Computed values

* Cr4BC (#97): r2SCAN lattice constant a 5.030 Å, lattice constant c 4.264 Å, density 7.104 g/cm³, mean distance to the nearest neighbour 2.147 Å, shortest distance from Cr to its first shell of neighbours 2.154 Å, longest distance from Cr to its first shell of neighbours 2.720 Å
* TaNiGe (P4/nmm): r2SCAN lattice constant a 3.610 Å, lattice constant c 6.495 Å, density 12.25 g/cm³, mean distance to the nearest neighbour 2.453 Å
* Co2Cu3In5 (#156), at 8 GPa: r2SCAN lattice constant a 2.991 Å, lattice constant c 21.03 Å, density 8.997 g/cm³, mean distance to the nearest neighbour 2.606 Å, shortest distance from Cu to its first shell of neighbours 2.411 Å, longest distance from Cu to its first shell of neighbours 2.672 Å
* SnGe12Si (#160), at 4 GPa: r2SCAN lattice constant a 3.977 Å, lattice constant c 68.28 Å, density 5.423 g/cm³, mean distance to the nearest neighbour 2.416 Å, shortest distance from Ge to its first shell of neighbours 2.366 Å, longest distance from Ge to its first shell of neighbours 2.595 Å
* Pb2HgSnTeSe3 (#6), at 6 GPa: r2SCAN lattice constant a 7.301 Å, lattice constant b 4.160 Å, lattice constant c 7.344 Å, density 8.738 g/cm³, mean distance to the nearest neighbour 2.892 Å, shortest distance from Te to its first shell of neighbours 2.907 Å
* La3Cu3Sb4 (#220), at 4 GPa: PBEsol lattice constant a 9.601 Å, density 8.215 g/cm³, mean distance to the nearest neighbour 2.754 Å, shortest distance from Cu to its first shell of neighbours 2.675 Å, longest distance from Cu to its first shell of neighbours 2.940 Å, change in volume -4.447 % [observed: La3Cu3Sb4 (I-43d) at ambient pressure: a = 9.83 Å]
* Ba2AgIn4Al3 (#115): r2SCAN lattice constant a 4.769 Å, lattice constant c 11.73 Å, density 5.744 g/cm³, mean distance to the nearest neighbour 2.970 Å
* hexagonal Pd2Si, -1.5% uniaxial strain along [11-20]: r2SCAN lattice constant a 6.473 Å, lattice constant c 3.530 Å, density 9.467 g/cm³, mean distance to the nearest neighbour 2.446 Å, shortest distance from Pd to its first shell of neighbours 2.389 Å, longest distance from Pd to its first shell of neighbours 2.856 Å [observed: unstrained Pd2Si (P-62m): density 9.59 g/cm³; unstrained Pd2Si (P-62m): a = 6.496, c = 3.433 Å (diffraction)]
* Pb3O4 (#55), at 9 GPa: HSE06 lattice constant a 6.545 Å, lattice constant b 9.557 Å, lattice constant c 3.350 Å, density 10.87 g/cm³, mean distance to the nearest neighbour 2.196 Å, shortest distance from Pb to its first shell of neighbours 2.116 Å [observed: Pb3O4 (minium, P42/mbc) at ambient pressure: density 8.92 g/cm³]
* C18H10F2N2O4 (#2), at 3 GPa: r2SCAN+D3(BJ) lattice constant a 3.751 Å, lattice constant b 7.995 Å, lattice constant c 10.83 Å, density 1.887 g/cm³, mean distance to the nearest neighbour 1.172 Å, change in volume -11.81 %
* In3GaNAs3 (#160), at 4 GPa: r2SCAN lattice constant a 3.988 Å, lattice constant c 39.79 Å, density 5.935 g/cm³, mean distance to the nearest neighbour 2.395 Å, shortest distance from In to its first shell of neighbours 2.135 Å, longest distance from In to its first shell of neighbours 2.568 Å
* In3Ga4PAs6 (#160): r2SCAN lattice constant a 4.118 Å, lattice constant c 70.97 Å, density 5.276 g/cm³, mean distance to the nearest neighbour 2.484 Å
* CS14 (#166), at 1 GPa: HSE06+D3 lattice constant a 10.67 Å, lattice constant c 11.35 Å, density 2.052 g/cm³, mean distance to the nearest neighbour 1.936 Å, shortest distance from C to its first shell of neighbours 1.541 Å, longest distance from C to its first shell of neighbours 1.541 Å [observed: CS14 (rhombohedral, R-3m) at ambient pressure: a = 10.668, c = 11.551 Å (single crystal, X-ray diffraction)]
* O2BrF (#9), at 3 GPa: HSE06+D3 lattice constant a 8.685 Å, lattice constant b 4.971 Å, lattice constant c 6.137 Å, density 3.727 g/cm³, mean distance to the nearest neighbour 1.649 Å, shortest distance from Br to its first shell of neighbours 1.589 Å
* BaAl2O4 (P6322), +1.2% uniaxial strain along [0001]: HSE06 lattice constant a 5.196 Å, lattice constant c 8.994 Å, density 4.032 g/cm³, mean distance to the nearest neighbour 1.917 Å, shortest distance from Ba to its first shell of neighbours 2.906 Å, longest distance from Ba to its first shell of neighbours 3.000 Å [observed: unstrained BaAl2O4 (P63): density 3.99 g/cm³; unstrained BaAl2O4 (P6322): a = 5.224, c = 8.795 Å]
* TaSe2 (#42): r2SCAN+D3(BJ) lattice constant a 3.457 Å, lattice constant b 13.04 Å, lattice constant c 5.952 Å, density 8.390 g/cm³, mean distance to the nearest neighbour 2.589 Å [observed: TaSe2 (2H, P63/mmc): density 8.66 g/cm³]